Within r²SCAN+U, Li₂CuCoO₄ (Imma) is found to have a largest local moment of 1.00 μB, a saturation magnetization of 0.00 T and an energy of the lowest non-ferromagnetic order relative to the ferromagnetic state of -25 meV per magnetic atom.
Within r²SCAN, Li2CoAs (P4/nmm) is found to have a largest local moment of 1.35 μB, a saturation magnetization of 0.00 T, a magnitude of the spin polarization at the Fermi level of 0.0 % and an energy of the lowest non-ferromagnetic order relative to the ferromagnetic state of -4.6 meV per magnetic atom.
Rb₂Cr₃Se₄ (Cm) was studied in r²SCAN (remark: the magnetic order is undecided), where its largest local moment equals 3.35 μB, its saturation magnetization equals 0.00 T and its energy of the lowest non-ferromagnetic order relative to the ferromagnetic state equals -132 meV per magnetic atom.
MgMnGe (P4/nmm) was studied in r²SCAN, where its largest local moment equals 3.58 μB, its saturation magnetization equals 0.00 T, its magnitude of the spin polarization at the Fermi level equals 0.0 % and its energy of the lowest non-ferromagnetic order relative to the ferromagnetic state equals -150 meV per magnetic atom. As measured, it has an ordered moment of 2.9 μB (powder, for Mn, 2 K, neutron diffraction).
Within r²SCAN, LiYSe (R-3m) (remark: the magnetic order is undecided) is found to have a largest local moment of 0.29 μB, a saturation magnetization of 0.14 T, a magnitude of the spin polarization at the Fermi level of 76 % and an energy of the lowest non-ferromagnetic order relative to the ferromagnetic state of 0.0 meV per magnetic atom.
Within r²SCAN, TiFe₃ (Fm-3m) is found to have a largest local moment of 2.70 μB, a saturation magnetization of 1.27 T and a magnitude of the spin polarization at the Fermi level of 50 %.
Within HSE06, ScCr₃Se₄S₂ (P-1) is found to have a largest local moment of 2.93 μB, a saturation magnetization of 0.51 T and an energy of the lowest non-ferromagnetic order relative to the ferromagnetic state of 17 meV per magnetic atom.
SrNCl (C2/m) was studied in r²SCAN+rVV10, where its largest local moment equals 0.07 μB, its saturation magnetization equals 0.04 T, its magnitude of the spin polarization at the Fermi level equals 43 % and its energy of the lowest non-ferromagnetic order relative to the ferromagnetic state equals 6.8 meV per magnetic atom.
Within r²SCAN, LiScZrAl₃ (R-3m) (remark: the magnetic order is undecided) is found to have a largest local moment of 0.45 μB, a saturation magnetization of 0.15 T, a magnitude of the spin polarization at the Fermi level of 15 % and an energy of the lowest non-ferromagnetic order relative to the ferromagnetic state of 3 meV per magnetic atom.
Li₂CoTeO₆ (R-3) was studied in r²SCAN+U, where its largest local moment equals 1.02 μB, its saturation magnetization equals 0.00 T and its energy of the lowest non-ferromagnetic order relative to the ferromagnetic state equals -6 meV per magnetic atom.
ThCoH₆ (R-3m) was studied in r²SCAN, where its largest local moment equals 0.68 μB, its saturation magnetization equals 0.19 T, its magnitude of the spin polarization at the Fermi level equals 68 % and its energy of the lowest non-ferromagnetic order relative to the ferromagnetic state equals 13 meV per magnetic atom.
FeRh₃ (Cmmm) was studied in r²SCAN, where its largest local moment equals 3.35 μB, its saturation magnetization equals 0.00 T, its magnitude of the spin polarization at the Fermi level equals 0.0 % and its energy of the lowest non-ferromagnetic order relative to the ferromagnetic state equals -61 meV per magnetic atom.
Within r²SCAN, Li₂CrP₂ (P6₃/mmc) is found to have a largest local moment of 1.91 μB, a saturation magnetization of 0.00 T, a magnitude of the spin polarization at the Fermi level of 0.0 % and an energy of the lowest non-ferromagnetic order relative to the ferromagnetic state of -74 meV per magnetic atom.
ZrNi₂Ir (P4/mmm) was studied in r²SCAN, where its largest local moment equals 0.25 μB, its saturation magnetization equals 0.09 T, its magnitude of the spin polarization at the Fermi level equals 56 % and its energy of the lowest non-ferromagnetic order relative to the ferromagnetic state equals 4.4 meV per magnetic atom.
Within r²SCAN+rVV10, Sc₂RhBr₂ (I4/mmm) (remark: the magnetic order is undecided) is found to have a largest local moment of 0.07 μB, a saturation magnetization of 0.02 T, a magnitude of the spin polarization at the Fermi level of 12 % and an energy of the lowest non-ferromagnetic order relative to the ferromagnetic state of 0.6 meV per magnetic atom.
Ba₂Mn₂SbAsF₂ (P4mm) was studied in r²SCAN, where its largest local moment equals 4.07 μB, its saturation magnetization equals 0.00 T and its energy of the lowest non-ferromagnetic order relative to the ferromagnetic state equals -364 meV per magnetic atom.
Within r²SCAN+rVV10, CuFe₂GaTe₄ (I-42m) is found to have a largest local moment of 3.23 μB, a saturation magnetization of 0.00 T and an energy of the lowest non-ferromagnetic order relative to the ferromagnetic state of -186 meV per magnetic atom.
Within r²SCAN, CaMnAsH (P4/nmm) is found to have a largest local moment of 3.81 μB, a saturation magnetization of 0.00 T and an energy of the lowest non-ferromagnetic order relative to the ferromagnetic state of -504 meV per magnetic atom.
dichromium trisulfide (Cr₂S₃) (R-3c) was studied in r²SCAN+rVV10, where its largest local moment equals 2.77 μB, its saturation magnetization equals 0.83 T and its energy of the lowest non-ferromagnetic order relative to the ferromagnetic state equals 20.8 meV per magnetic atom. Measurements on Cr2S3 (β, R-3) find an ordered moment of 1.82 μB (for Cr, 4.2 K, Cr III site).
MnThSe3 (Cmcm) was studied in r²SCAN, where its largest local moment equals 4.32 μB, its saturation magnetization equals 0.00 T and its energy of the lowest non-ferromagnetic order relative to the ferromagnetic state equals -28 meV per magnetic atom.
Li₂SrMnF₆ (R3) was studied in r²SCAN+U, where its largest local moment equals 4.26 μB, its saturation magnetization equals 0.00 T and its energy of the lowest non-ferromagnetic order relative to the ferromagnetic state equals -1 meV per magnetic atom.
Within r²SCAN, LiCu₃Ti₅O₆ (I4mm) (remark: the magnetic order is undecided) is found to have a largest local moment of 0.42 μB, a saturation magnetization of 0.00 T, a magnitude of the spin polarization at the Fermi level of 0.0 % and an energy of the lowest non-ferromagnetic order relative to the ferromagnetic state of -10 meV per magnetic atom.
Within r²SCAN, Fe8N (I4/mmm) is found to have a largest local moment of 3.02 μB, a saturation magnetization of 2.43 T, a magnitude of the spin polarization at the Fermi level of 39 % and an energy of the lowest non-ferromagnetic order relative to the ferromagnetic state of 143 meV per magnetic atom. Experiment gives it an ordered moment of 2.8 μB (α'', powder, for Fe, 298 K, average over Fe sites, approximate, neutron diffraction) and a saturation magnetisation of 2.3 T (α'' tetragonal, bulk).
Within r²SCAN+U, lithium nickel dioxide (LiNiO₂) (C2/m) is found to have a largest local moment of 0.97 μB, a saturation magnetization of 0.00 T and an energy of the lowest non-ferromagnetic order relative to the ferromagnetic state of -6 meV per magnetic atom.
Within r²SCAN, LuRh2As2 (I4/mmm) is found to have a largest local moment of 0.35 μB, a saturation magnetization of 0.00 T, a magnitude of the spin polarization at the Fermi level of 0.0 % and an energy of the lowest non-ferromagnetic order relative to the ferromagnetic state of -5 meV per magnetic atom.
Within r²SCAN, BaPtGeH (P3m1) is found to have a largest local moment of 0.06 μB, a saturation magnetization of 0.04 T, a magnitude of the spin polarization at the Fermi level of 28 % and an energy of the lowest non-ferromagnetic order relative to the ferromagnetic state of 6 meV per magnetic atom.
UFe₃B₂ (P6/mmm) was studied in r²SCAN, where its largest local moment equals 1.97 μB, its saturation magnetization equals 0.22 T, its magnitude of the spin polarization at the Fermi level equals 59 % and its energy of the lowest non-ferromagnetic order relative to the ferromagnetic state equals -26 meV per magnetic atom.
ScNbGe (P4/nmm) was studied in r²SCAN, where its largest local moment equals 0.27 μB, its saturation magnetization equals 0.13 T, its magnitude of the spin polarization at the Fermi level equals 27 % and its energy of the lowest non-ferromagnetic order relative to the ferromagnetic state equals 5 meV per magnetic atom.
Within r²SCAN, Ca₂La₃N₃H₄ (R-3m) (remark: the magnetic order is undecided) is found to have a largest local moment of 0.30 μB, a saturation magnetization of 0.02 T, a magnitude of the spin polarization at the Fermi level of 54 % and an energy of the lowest non-ferromagnetic order relative to the ferromagnetic state of 1 meV per magnetic atom.
beryllium chromite (BeCr₂O₄) (Pnma) was studied in r²SCAN+U, where its largest local moment equals 2.46 μB, its saturation magnetization equals 0.00 T and its energy of the lowest non-ferromagnetic order relative to the ferromagnetic state equals -13 meV per magnetic atom. Experimentally, it has an ordered moment of 2.75 μB (for Cr, 4.2 K, Cr II site).
ThIr3B2 (P6/mmm) was studied in r²SCAN, where its largest local moment equals 0.11 μB, its saturation magnetization equals 0.03 T and its magnitude of the spin polarization at the Fermi level equals 11 %.
Ti₃Nb (Cmcm) was studied in r²SCAN, where its largest local moment equals 0.87 μB, its saturation magnetization equals 0.00 T and its magnitude of the spin polarization at the Fermi level equals 0.0 %.